[r2SCAN+D3(BJ)] beta-gallium monosulfide (P6_3/mmc), at 2 GPa: atomic volume = 20.3 Å³ per atom [experiment: GaS (P63/mmc) at ambient pressure: volume 21.57 Å³/atom (diffraction)]
[PET-OMat-S (machine-learned potential)] Nb4GaC2Sb (P-6m2), at 3 GPa: atomic volume = 15.2 Å³ per atom
[r²SCAN] GeBi2S2Te2 (Pmm2): atomic volume = 31.4 Å³ per atom
[r²SCAN] Ca2HgSn (Fm-3m): atomic volume = 28.0 Å³ per atom
[r²SCAN] Au3Mo4O12 (Im-3): atomic volume = 11.9 Å³ per atom
[SevenNet-0 (machine-learned potential)] SnCu7 (Fm-3m): atomic volume = 13.2 Å³ per atom
[GGA-PBEsol] Fe2MgB2 (I4/mmm) (remark: not the ground state): atomic volume = 9.8 Å³ per atom
[HSEsol] Li2PbF6 (R3): atomic volume = 12.2 Å³ per atom